According to PBE, anti-Ruddlesden-Popper Ca4Sb2O in I4/mmm has a V/N of 26.0 Å^3/atom. When it is measured, the volume is 25.53 Å³/atom (diffraction). At the PBE level, fluorite-type platinum dialuminide in Fm3̄m shows a V/N of 17.5 Å^3/atom. In experiments on PtAl2 (Fm-3m), the volume is 17.20 Å³/atom (diffraction). According to PBE, Al3PAs2 in Imm2 has a V/N of 22.6 Å^3/atom. At the MACE-MPA-0 (machine-learned potential) level, SrPtIn2 in Cmcm shows a V/N of 25.1 Å^3/atom. According to SevenNet-0 (machine-learned potential), beta-cristobalite silica in Fd3̄m has a V/N of 17.3 Å^3/atom. In experiments on it, the volume is 15.04 Å³/atom (diffraction). At the PBE+D3(BJ) level, Ga2SeS in C2/m shows a V/N of 23.2 Å^3/atom. At the PBE level, Pt₃Pd₅Ge₄Si₄ in Cm shows a V/N of 16.0 Å^3/atom. According to SevenNet-0 (machine-learned potential), Zn₂ZrHf in Cmm2 has a V/N of 18.8 Å^3/atom. According to PET-OMAD-S (machine-learned potential), Hf₃C₂N in Immm has a V/N of 12.0 Å^3/atom. According to PBE, Zn₃MgO₄ in Pm has a V/N of 12.3 Å^3/atom. At the PBE level, Ti2SiGe in C2/m shows a V/N of 15.5 Å^3/atom. At the PET-MAD-S 1.6 (machine-learned potential) level, SnSi₃Ge₄ in Cm shows a V/N of 23.1 Å^3/atom. According to PBEsol, TaNbWCo9 in R3m has a V/N of 11.4 Å^3/atom. According to rev-vdW-DF2, Ga₂InN₃ in P6₃/mcm has a V/N of 17.2 Å^3/atom. According to PBE, Sn₄La₂NaKO₁₂ in Pmm2 has a V/N of 13.8 Å^3/atom. According to PBEsol, Al₃BNP₃ in Amm2 has a V/N of 15.4 Å^3/atom.